First-principles data

1. tetragonal ThHS in #139: r2SCAN+rVV10 incompressibility 101 GPa
2. hexagonal In6Pt4Ca in #187: DFT-r2SCAN incompressibility 112 GPa
3. tetragonal Mg4Te3S in #121: r2SCAN+rVV10 incompressibility 43 GPa
4. orthorhombic Lu3SbO7 in #63: r2SCAN+rVV10 incompressibility 186 GPa
5. tetragonal Sc2SiTe in #141: r2SCAN+rVV10 incompressibility 73 GPa
6. trigonal MgLi4Si in #164: DFT-r2SCAN incompressibility 32 GPa
7. tetragonal SnBaLi2S4 in #121: r2SCAN+rVV10 incompressibility 42 GPa
8. orthorhombic ZrHf2N4 in #62: DFT-r2SCAN incompressibility 196 GPa
9. monoclinic AlCaBaF7 in #13: DFT-r2SCAN incompressibility 69 GPa
10. TiP-type HfAs: DFT-r2SCAN incompressibility 135 GPa
11. trigonal Ru2CuO6 in #150: DFT-r2SCAN incompressibility 234 GPa
12. cubic perovskite FeSrO3: DFT-r2SCAN incompressibility 156 GPa; vs measured: bulk modulus = 146 GPa